First-principles data

[r²SCAN] Sn₄PbHgSe₆ [C2/m]: DOS within ~0.4 eV of EF = 0.229 states/eV per atom
[PET-MAD-S 1.6 (machine-learned potential)] Rh₃Zn₂Sb [P3̄m1]: elastic stiffness coefficient c44 = 47.98 GPa, Voigt-Reuss-Hill Poisson ratio ν_VRH = 0.354, longitudinal wave velocity of the polycrystalline aggregate = 4.705 km s⁻¹, isotropic aggregate VS = 2.236 km s⁻¹, θD^el = 307.5 K
[AM05] Fe₃Pt [P2/m]: E_f = -0.02 eV atom⁻¹
[SevenNet-l3i5 (machine-learned potential)] Fe4CoGa5 [P4/mmm]: lowest zone-centre optic mode frequency (negative when imaginary) = 65.93 1/cm
[HSE] K2AuCuTe2 [C2/m]: mass density = 4.433 g/cm3, mean nearest-neighbor separation = 2.870 Å, a = 16.01 Å, cell length b = 5.178 Å, c-axis lattice parameter = 5.368 Å, lattice parameter β (conventional cell) = 89.99 degrees
[r2SCAN+D3(BJ)] RuBi₄Br₂ [I4/m], +2% (110) biaxial strain (remark: doubtful: the cells may differ in a second way, such as a distortion that only some of them made, so their differences needn't come from the stated change): harmonic average of the effective mass of holes over crystal directions = 2.931 m0, strain energy Es = 2.123 meV per atom, avg. in-plane stress (+ = tension) = 0.723 GPa
[r²SCAN] Ga₅AsSe₄ [Immm]: E_f = -0.36 eV atom⁻¹
[MS-PBEl] NiCo₆Ge [P6̄m2]: net spin moment = 1.27 μ_B/atom
[PET-MAD-S 1.6 (machine-learned potential)] Nb4Ru4CN3 [P-1]: isotropic aggregate VS = 3.448 km s⁻¹, θD^el = 501.0 K
[MACE-MPA-0 (machine-learned potential)] Sc₂InGa₂N₅ [R3m], at p = 1.5 GPa: V/N = 11.0 Å3/atom
[rev-vdW-DF2] RbH₂I [Pmmn]: lowest zone-centre optic mode frequency (negative when imaginary) = -198.2 1/cm
[HSEsol] Ti₄Ta₄TeSe₃ [I4mm]: computed VBM–CBM gap = 0.00 eV
[LDA (VWN)] Zr₂NbSnS₈ [P2/m]: computed VBM–CBM gap = 0.00 eV
[HSE] MgHg₅Te₆ [P3m1], +1.5% axial strain along [112̄0] at fixed cross-section: computed minimum direct band gap = 0.188 eV
[AM05] La₂BiAs [P4/mmm], at p = 1 GPa: DOS within ~0.2 eV of EF = 0.122 states/eV per atom
[SOGGA] Mn₃NbAg₈ [P3m1], at p = 10 GPa: DOS within ~0.4 eV of EF = 0.749 states/eV per atom, spin polarisation in the vicinity of the Fermi level = -43.59 %, maximum atom-resolved spin moment = 4.037 μ_B
[PET-OMAD-S (machine-learned potential)] HgBe₂S₂Te [P3m1]: V/N = 19.7 Å3/atom
[DFT-LDA] C10H12P2O8S2 [P-1] (remark: doubtful: it includes the strain energy of another functional's geometry): E_f = -0.41 eV atom⁻¹
[r²SCAN] Ba₃Sn₅ [Cmcm], +3% (001) biaxial strain: V/N = 37.2 Å3/atom; vs lab value: unstrained Ba3Sn5 (Cmcm): volume 34.51 Å³/atom (diffraction)
[PET-OMAD-S (machine-learned potential)] MgAu₅Ag₂ [I4/mmm]: elastic stiffness coefficient c44 = 45.65 GPa, Voigt-Reuss-Hill Poisson ratio ν_VRH = 0.370, longitudinal wave velocity of the polycrystalline aggregate = 3.430 km s⁻¹, isotropic aggregate VS = 1.558 km s⁻¹, θD^el = 204.2 K
[MGGAC] aluminum tetraoxycarbide (Al₄CO₄) [Cmc2₁], +4.5% [010]/[100] shear strain (remark: doubtful): harmonic average of the effective mass of holes over crystal directions = 5.578 m0
[DD-r2SCANH] Ge₃Si₃N₈ [R3], -1.5% (0001) biaxial strain: computed minimum direct band gap = 5.548 eV
[LAK] Ga₄SiC₄ [P6₃mc] (remark: doubtful: it includes the strain energy of another functional's geometry): E_f = 0.33 eV atom⁻¹
[HISS] CaNiSi₂ [Cmcm] (remark: without LO-TO splitting): highest-frequency Γ mode without LO–TO splitting = 438 1/cm
[GGA-PBEsol] YAgSn [P6₃mc], +2.4% (0001) biaxial strain: V/N = 23.7 Å3/atom
[vdW-DF3-opt2] HfSnS₃Te [P3m1]: E_f = -0.96 eV atom⁻¹
[HSE] ScTi₂B₆ [P6/mmm], cell parameters taken from ScV₂B₆: computed VBM–CBM gap = 0.00 eV
[r2SCAN+D3(BJ)] C₁₂H₁₆NiO₂S₈ [P1̄]: V/N = 12.0 Å3/atom; vs lab value: volume 12.35 Å³/atom (150 K, diffraction)
[r²SCAN] NaPdAu₃C₆N₆ [P312]: E_f = 0.28 eV atom⁻¹
[r²SCAN] NbTa₂SiC₄ [P3m1]: computed VBM–CBM gap = 0.00 eV
[DFT-LDA] K₂NiCl₅ [I4mm]: V/N = 23.9 Å3/atom
[SG4] Cs₃K₃P₂ [R3̄m]: lowest zone-centre optic mode frequency (negative when imaginary) = -64.31 1/cm